* LiAlI4 in I-4: r²SCAN highest zone-centre vibration of the computed cell 344.6 cm⁻¹
* MgBiO3 in R-3: r2SCAN+D4 computed band gap 1.22 eV
* In5As2Sb3 in R3m, -0.75% biaxial strain in the (11-20) plane: PET-OMAD-S (machine-learned potential) (remark: without LO-TO splitting) top optical phonon 210 cm⁻¹
* TaNbP2 (tantalum niobium phosphide) in Pmm2, no. 25, ε_biax = -0.75% in the (010) plane: r²SCAN volume 15.7 Å³ per atom
* Zr4S2Se5Te in P3m1, no. 156: optB88-vdW volume 26.1 Å³ per atom
* chalcopyrite zinc tin nitride: HSE lattice constant a 4.749 Å, lattice constant c 9.558 Å, density 6.536 g/cm³, mean distance to the nearest neighbour 2.060 Å, shortest distance from N to its first shell of neighbours 2.059 Å, longest distance from N to its first shell of neighbours 2.062 Å
* intermetallic CaY3Au4Li4 in Cm, no. 8: GGA-PBEsol energy of formation -0.53 eV per atom
* trifluoroarsine in Pna2_1, no. 33, external pressure of 1.5 GPa: PET-MAD-S 1.6+D3(BJ) (machine-learned potential) lowest optical phonon at the zone centre (negative if imaginary) 13.56 cm⁻¹
* Pt2Se2ClF3 in P1, no. 1, at the lattice parameters of Pt2Te2ClF3: r2SCAN+rVV10 lowest optical phonon at the zone centre (negative if imaginary) 54.22 cm⁻¹
* In2Al3P4Sb in Cm: GW (G0W0@HSE06) computed smallest direct gap 2.274 eV
* ZnFeP2O7 in P1, no. 1: r²SCAN (remark: without LO-TO splitting) top optical phonon 1115 cm⁻¹
* AsNbO4 in I41/a: vdW-DF3-opt1 computed band gap 1.72 eV
* In2O3 in R3m: SCAN volume 13.4 Å³ per atom [lab value: In2O3 (R-3c): volume 12.61 Å³/atom (diffraction)]
* Cu2ScAlSe4 (copper scandium aluminum selenide) in I-42m, no. 121, ε_biax = +0.5% in the (001) plane: HSE computed band gap 2.30 eV
* RbKPdBr4 (rubidium potassium palladium bromide) in Pmmm, no. 47: PET-MAD-S 1.6 (machine-learned potential) (remark: without LO-TO splitting) top optical phonon 245 cm⁻¹
* PtPd3Ge2Si2 in Amm2, no. 38: GGA-PBEsol volume 14.8 Å³ per atom
* CuNbO3 (copper niobium oxide) in C2/m, no. 12, ε_biax = -3% in the (100) plane: r²SCAN lowest optical phonon at the zone centre (negative if imaginary) 39.41 cm⁻¹
* CaYSe2 (calcium yttrium selenide) in R-3m, no. 166: BEEF-vdW volume 25.4 Å³ per atom
* Sn3NiN in Cmcm: optPBE-vdW energy of formation 0.24 eV per atom
* In2Ga4NP4As in P1, no. 1, ε_biax = +0.5% in the (100) plane: GGA-PBEsol (remark: without LO-TO splitting) top optical phonon 531 cm⁻¹
* Ge6SSe4Te in P3m1: HSE computed band gap 0.48 eV
* Li2HgSiS2Se2 in Fmm2, no. 42: r²SCAN mean electron mass 0.22 electron masses
* Mg2Zn2SSe3 in Pmm2, no. 25: HSE computed band gap 3.01 eV
* Ga5N2P2As in R3m, no. 160: r²SCAN lattice constant a 3.625 Å, lattice constant c 44.84 Å, density 5.013 g/cm³, mean distance to the nearest neighbour 2.135 Å